crystal	symmetry	system	functional	remark	result	lab value
sodium thallium oxide (NaTlO)	P6_3mc	+0.5% biaxial strain in the (0001) plane	DFT-LDA	-	mean electron mass 0.25 m_e	-
3R-MoS2	R3m	+1.5% biaxial strain in the (0001) plane	PBE+D3(BJ)	-	volume 18 Å³/atom	unstrained MoS2 (R3m): volume = 17.61 Å³/atom (diffraction)
titanium indium oxide (Ti3InO6)	R3	-	WC	doubtful: it includes the strain energy of another functional's geometry	energy of formation -2.5 eV/atom	-
Ir-Ni compound Ir11Ni	P-6m2	+2.4% uniaxial strain along [1-100]	DFT (PBE)	-	lattice constant a 2.782 Å; lattice constant c 26.27 Å; density 20.79 g/cm³; mean distance to the nearest neighbour 2.689 Å; shortest distance from Ir to its first shell of neighbours 2.592 Å; longest distance from Ir to its first shell of neighbours 2.782 Å	-
Mn3PtO	P-4m2	-	r2SCAN meta-GGA	-	density 9.273 g/cm³; mean distance to the nearest neighbour 2.185 Å; lattice constant a 3.987 Å; lattice constant c 4.233 Å; mean distance from the O site to its 6 nearest neighbours 2.037 Å	-
hafnium zirconium niobium nitride (HfZrNbN3)	P-3m1	+2% uniaxial strain along [11-20]	vdW-DF-cx	-	density of states within about 0.4 eV of the Fermi level 0.397 states/eV per atom	-
GaBAsSb	R3m	on the lattice of InBAsSb	DFT (PBE)	-	mean distance to the nearest neighbour 2.323 Å; mean distance from the Ga site to its 4 nearest neighbours 2.604 Å	-
Au-Ag-Sn compound Au2AgSn	Amm2	+1.5% uniaxial strain along [001]	MACE-MPA-0 (machine-learned potential)	-	energy relative to the unstrained cell 0.313 meV/atom; uniaxial stress, positive in tension 0.307 GPa	-
Sc2InAlN4	P4/mmm	-0.5% uniaxial strain along [001]	DFT (PBEsol)	-	volume 11 Å³/atom	-
Ge7Si	Pmm2	+1.5% biaxial strain in the (100) plane	DFT-LDA	doubtful: the gap is so narrow that the bands may be crossed or inverted	calculated smallest direct gap 0.336 eV	-
4H-SiC	P6_3mc	-1% uniaxial strain along [11-20]	DFT (PBEsol)	-	volume 10 Å³/atom	unstrained SiC (R3m): volume = 10.33 Å³/atom (diffraction)
ScCuSTe	Pmm2	-2% uniaxial strain along [001]	rSCAN	-	volume 21 Å³/atom	-
CsPbCl2Br perovskite	P4/mmm	-2% uniaxial strain along [100]	revPBE	-	mean electron mass 0.22 m_e	-
Pd-Ag-Zn-Al compound PdAg2ZnAl4	Amm2	+0.8% biaxial strain in the (010) plane	DFT (PBEsol)	-	lattice constant a 8.273 Å; lattice constant b 2.930 Å; lattice constant c 10.40 Å; density 6.526 g/cm³; mean distance to the nearest neighbour 2.644 Å; shortest distance from Ag to its first shell of neighbours 2.788 Å	-
Hg2TeS	R-3m	on the lattice of Ga2TeS	DFT (PBE)	-	mean distance to the nearest neighbour 2.759 Å; mean distance from the Hg site to its 6 nearest neighbours 2.807 Å	-
CoCuAl	P3m1	-	r2SCAN meta-GGA	-	density of states within about 0.2 eV of the Fermi level 0.397 states/eV per atom; mean Fermi velocity 4.770 10⁵ m/s; spin polarisation near the Fermi level -8.78 %; largest spin moment on one atom 1.480 μB	-
Ge2Ga2O5	P-3m1	-	DFT-LDA	-	calculated band gap 0.6 eV	-
Ho-Nd-Mn-Co compound HoNdMn7Co10	R3m	-	DFT (PBE)	-	volume 13 Å³/atom	-
rocksalt NaF	Fm-3m	+2% uniaxial strain along [110]	DFT (PBE)	-	calculated band gap 6.0 eV	unstrained NaF (Fm-3m): band gap = 11.5 eV (approximate value)
cesium potassium cadmium selenide (CsKCdSe2)	P-4m2	on the lattice of CsKMgSe2	MACE-MPA-0 (machine-learned potential)	-	shear modulus (Hill average) 8.72 GPa; Young's modulus (Hill average) 23.51 GPa; elastic constant C11 36.67 GPa; elastic constant C12 17.54 GPa; elastic constant C13 19.29 GPa; elastic constant C33 48.54 GPa	-
Hf2Sb2TeSe	P2_1/m	at 3 GPa	DFT (PBEsol)	-	density of states within about 0.4 eV of the Fermi level 0.450 states/eV per atom	-
Zr2Ni	I4/mcm	-	DFT (PBE)	doubtful: it includes the strain energy of another functional's geometry	energy of formation -0.3 eV/atom	formation enthalpy = -93.5 kJ/mol (by direct synthesis calorimetry)
PtH4	I41md	-	PET-OMAD-S (machine-learned potential)	-	lowest optical phonon at the zone centre (negative if imaginary) 60.70 cm⁻¹	-
Ag-In compound Ag2In	P6_3/mmc	on the lattice of Cu2In	DFT (PBE)	-	mean distance to the nearest neighbour 2.619 Å; mean distance from the Ag site to its first shell of neighbours 2.838 Å	-
Nb5C2N3	R-3m	-0.5% biaxial strain in the (10-10) plane	PET-MAD-S 1.6 (machine-learned potential)	-	volume 11 Å³/atom	-
YAg4In	F-43m	on the lattice of YCu4In	DFT-LDA	-	calculated band gap 0.0 eV	-
Ni2Pd2Si3Ge	Pm	-	DFT (PBE)	-	density of states within about 0.2 eV of the Fermi level 0.313 states/eV per atom	-
Sc-Fe-Sn compound ScFe6Sn6	P6/mmm	-	DFT (PBE)	-	largest spin moment on one atom 2.300 μB	-
Fe2Ni5	C2/m	+4.5% biaxial strain in the (001) plane, other dimensions held	revPBE	-	net moment 1.2 μB/atom	-
zirconium titanium niobium nitride (ZrTi3NbN5)	I4mm	+1.2% biaxial strain in the (001) plane	r2SCAN meta-GGA	-	density of states within about 0.2 eV of the Fermi level 0.398 states/eV per atom; energy relative to the unstrained cell 5.886 meV/atom; mean in-plane stress, positive in tension 7.558 GPa	-
manganese mercury telluride (Mn3HgTe4)	P-43m	at 2 GPa	DFT (PBE)	-	net moment 1.8 μB/atom	-
WTaSe3Te	Imm2	-	PBE+D3(BJ)	-	energy of formation -0.6 eV/atom	-